Computed values

| formula | space group | case | theory | theoretical band gap [eV] | expt. |
|---|---|---|---|---|---|
| CaAl2C2 | P-3m1 | at 2 GPa | M06-SX | 1.74 | - |
| alpha-PbO | P4/nmm | -0.8% uniaxial strain along [100] | CAM-B3LYP | 4.50 | unstrained PbO (tetragonal, P4/nmm): band gap = 1.9 eV (indirect) |
| NaLiAgBi | F-43m | - | r²SCAN | 0.00 | - |
| alpha-AgGaO2 | R-3m | -1.5% uniaxial strain along [1-100] | BLYP | 0.78 | unstrained AgGaO2 (R-3m): optical gap = 2.38 eV (optical onset) |
| rhombohedral Ga₂AlAs₂Sb₅ | R3m | - | HSE06 | 0.00 | - |
| tetragonal TiHfNiAu | P4mm | on the lattice of TiTaNiAu | r²SCAN | 0.00 | - |
| rhombohedral BN | - | -1% uniaxial strain along [11-20] | LDA | 3.90 | unstrained BN (3-layer polytype, R3m): optical gap = 5.95 eV (8 K, micro-photoluminescence) |
| KBrF2 | P63/mmc | - | PBE0-1/3+SOC | 5.80 | - |